TM run on Al2 Sc1 Si1 in P4/mmm finished: density of states within about 0.4 eV of the Fermi level = 0.400 states/eV per atom
r2SCAN run on Ga3 Sr2 in Cmcm, neutral Ga-site vacancy (site 2 of 3), 50-site supercell finished: mean outward shift of the defect site's first shell of neighbours = 0.092 Å, largest shift of a host atom = 0.166 Å
PBEsol run on Cd1 Cl1 I1, substitutional Br impurity at the Cl site in a sheet, 1 out of 12 finished: electron affinity = 3.52 eV
HSE06+D3(BJ) run on Mo2S3Se in P-6m2, Te substituting for S (site 3 of 3), 1 in 18 finished: computed widest gap near the Fermi level = 1.024 eV, computed gap between filled and empty levels = 1.024 eV; vs experimental value: Mo2S3Se (alloy, P63/mmc): optical gap = 1.79 eV (1 layer, photoluminescence)
HSE12 run on Cu5 Sc1 Y4(110) surface in P4/mmm, t_film = 9.6 Å (remark: doubtful: it includes the strain energy of another functional's geometry) finished: surface energy = 1.17 J/m²
r2SCAN+SOC run on Ni1 Pd3 Si4 in Pm, neutral Si-on-Pd antisite (site 3 of 3), relative to the pure elements, supercell of 32 atoms (remark: doubtful: it includes the strain energy of another functional's geometry) finished: formation energy = 2.68 eV
r2SCAN run on Ag2 Ga1 Sc4 Zn1(11-20) surface in R-3m, t_film = 4.7 Å finished: density of states within about 0.2 eV of the Fermi level = 1.049 states/eV per atom
r2SCAN+SOC run on Ti5Pd in Cmmm, W substituting for Ti (site 2 of 3), 1 in 20 (remark: doubtful: it includes the strain energy of another functional's geometry) finished: substitution energy = 0.30 eV